Ba₂In₂BrF₃ (space group Cmcm, #63) by r²SCAN -> V/N 26 A^3/atom
HgCd₂BeTe₄ (space group I4̄2m, #121) by a thermal average over PBEsol's bands (fitted to HSE06's, with spin-orbit coupling) -> m*h,cond (HSE06 bands) 0.543 m₀
Be₂PdSe₃ (space group P4₂/mmc, #131) by HSE -> theoretical Eg 1.8 eV
alpha-FeSi₂, (101) face by r²SCAN -> work function Φ 4.6 eV [experiment: FeSi2 (Cmce): work function 4.7 eV (film, ultraviolet photoelectron spectroscopy)]
elpasolite Cs₂KBiF₆ by r²SCAN+rVV10 -> bulk elastic modulus 36 GPa
CaPt3O6 (space group Cmmm), temperature: 300 by Boltzmann equation in r²SCAN -> average lattice thermal conductivity at 300 K from the Boltzmann transport equation with r2SCAN 42.62 W/mK, smallest principal value of the lattice thermal conductivity tensor at 300 K from the Boltzmann transport equation with r²SCAN 35.44 W/mK, ratio of maximum to minimum directional lattice thermal conductivity at 300 K from the Boltzmann transport equation with the r2SCAN functional 1.42, r2SCAN BTE mode-averaged phonon linewidth normalized by frequency at 300 K 0.58 %, wave-like tunneling fraction of the lattice thermal conductivity at 300 K from the Boltzmann transport equation with r2SCAN 0.38 %
BaGeAs2 (space group I-42d), temperature: 300 by Boltzmann equation in the hybrid HSE06+D3 (remark: k-mesh untested) -> mean phonon thermal conductivity at 300 K from Boltzmann transport with the HSE06 hybrid functional 0.90 W/mK, smallest eigenvalue of κ_lat (HSE06, phonon BTE, T = 300 K) 0.62 W/mK, κL,max/κL,min at 300 K (HSE06, BTE) 1.68
NiV₂O₆ (space group P2₁/c, #14) by r²SCAN+U -> G 58 GPa, Young's modulus 152 GPa
MgScAlTiO₆ (space group R3, #146) by r²SCAN -> mass density 3.98 g/cm³, E_coh per atom 6.46 eV atom⁻¹
CaMg₂WN₄ (space group Pmn2₁, #31), (110) face by r²SCAN -> specific surface energy 1.1 J m-2
NiO (space group Fm3̄m, #225), temperature: 300 by HSE (remark: without scattering by spins) -> highest principal lattice thermal conductivity at 300 K from the Peierls–Boltzmann equation with the HSE06 hybrid functional 39.50 W/mK, average lattice thermal conductivity without isotope scattering at 300 K from the Boltzmann transport equation using HSE06 40.91 W/mK, κL along a at 300 K (HSE06, BTE) 39.50 W/mK, lattice contribution to the thermal conductivity along b at 300 K (Boltzmann transport, HSE06 hybrid functional) 39.50 W/mK, κL along c at 300 K (HSE06, phonon BTE) 39.50 W/mK [experiment: thermal conductivity 0.4 W/(cm K) (273 K), thermal conductivity 30 W/(m K) (300 K)]
BeAl₃As₃Se (space group Pmn2₁, #31) by HSEsol -> theoretical Eg 2.4 eV